{"formula": "In6P2As3Sb", "sg": "Pmm2", "case": "neutral In vacancy (V_In) (site 2 of 4), 24-atom simulation cell", "xc": "r²SCAN+D3(BJ)", "calculated widest gap near the Fermi level [eV]": 0.443, "calculated gap between filled and empty levels [eV]": 0.000}
{"formula": "Mg4P6N12S", "sg": "I-43m", "case": "Ag atom occupying a Mg lattice site (Ag_Mg), 12.5% Ag substitution", "xc": "DD-RSH-CAM", "remark": "doubtful: the run may have ended in a false, metastable or unconverged electronic or spin state", "calculated widest gap near the Fermi level [eV]": 5.914, "calculated gap between filled and empty levels [eV]": 0.000}
{"formula": "Mg2BiAsO6", "sg": "Cmcm", "xc": "HSE06", "calculated widest gap near the Fermi level [eV]": 4.868, "calculated gap between filled and empty levels [eV]": 4.868}
{"formula": "strontium titanate", "sg": "R-3c", "case": "neutral O vacancy (V_O), 40-atom simulation cell", "xc": "B3LYP", "calculated widest gap near the Fermi level [eV]": 2.124, "calculated gap between filled and empty levels [eV]": 0.000, "largest spin moment on one atom [μB]": 0.172, "experiment": "undoped SrTiO3 (cubic perovskite, Pm-3m): band gap = 3.2 eV"}
{"formula": "ZnRhF6", "sg": "R-3", "case": "Mo atom occupying a Rh lattice site (Mo_Rh), sublattice concentration 1/4", "xc": "PBEsol", "remark": "doubtful: the moment doesn't fit the electron count, so bands are partly filled on this k-mesh", "calculated widest gap near the Fermi level [eV]": 1.108, "calculated gap between filled and empty levels [eV]": 0.000}
{"formula": "MgCu2SiS4", "sg": "Pmn21", "xc": "GW (G0W0 from r²SCAN)", "calculated widest gap near the Fermi level [eV]": 2.678, "calculated gap between filled and empty levels [eV]": 2.678, "experiment": "band gap = 3.2 eV (powder, UV/Vis/NIR diffuse reflectance)"}
{"formula": "MgCd2Zn3S6", "sg": "Cm", "case": "neutral Zn-on-Cd antisite (Zn_Cd) (site 1 of 2), 36-atom simulation cell", "xc": "GW (G0W0 from r²SCAN)", "calculated widest gap near the Fermi level [eV]": 3.088, "calculated gap between filled and empty levels [eV]": 3.088}
{"formula": "cesium hexafluorobromate", "sg": "R-3m", "case": "I atom occupying a Br lattice site (I_Br), sublattice concentration 1/4", "xc": "HSEsol", "calculated widest gap near the Fermi level [eV]": 4.471, "calculated gap between filled and empty levels [eV]": 4.471}
{"formula": "Ga4PAs3", "sg": "P-4m2", "xc": "HSE06", "calculated widest gap near the Fermi level [eV]": 1.688, "calculated gap between filled and empty levels [eV]": 1.688, "experiment": "Ga4PAs3 (alloy, F-43m): band gap = 1.72 eV (film, photoluminescence)"}
{"formula": "CuBC4N4", "sg": "P-43m", "case": "Bi substituting for C, 1 in 16", "xc": "r2SCAN", "calculated widest gap near the Fermi level [eV]": 1.037, "calculated gap between filled and empty levels [eV]": 0.595}
{"formula": "CdZn5SeTe5", "sg": "Cm", "xc": "revPBE0", "calculated widest gap near the Fermi level [eV]": 2.577, "calculated gap between filled and empty levels [eV]": 2.577}
{"formula": "KNa2Ag3P2", "sg": "R-3m", "case": "neutral Na vacancy (V_Na), 32-atom simulation cell", "xc": "HSE06", "calculated widest gap near the Fermi level [eV]": 1.141, "calculated gap between filled and empty levels [eV]": 0.000}
{"formula": "1T-PtS2", "sg": "P-3m1", "xc": "HSE06", "calculated widest gap near the Fermi level [eV]": 1.308, "calculated gap between filled and empty levels [eV]": 1.308, "experiment": "band gap = 0.95 eV"}
{"formula": "B-Ta2O5", "sg": "C2/c", "case": "Na substituting for Ta, 1 in 8", "xc": "r2SCAN", "remark": "doubtful", "calculated widest gap near the Fermi level [eV]": 2.335, "experiment": "undoped Ta2O5 (phase not stated): band gap = 4.0 eV (approximate)"}
{"formula": "La2LuScO6", "sg": "P-6m2", "xc": "HSE06", "calculated widest gap near the Fermi level [eV]": 4.893, "calculated gap between filled and empty levels [eV]": 4.893}
{"formula": "SrB2MnO6", "sg": "R-3", "xc": "DSH", "calculated widest gap near the Fermi level [eV]": 4.559, "calculated gap between filled and empty levels [eV]": 4.559, "largest spin moment on one atom [μB]": 2.980}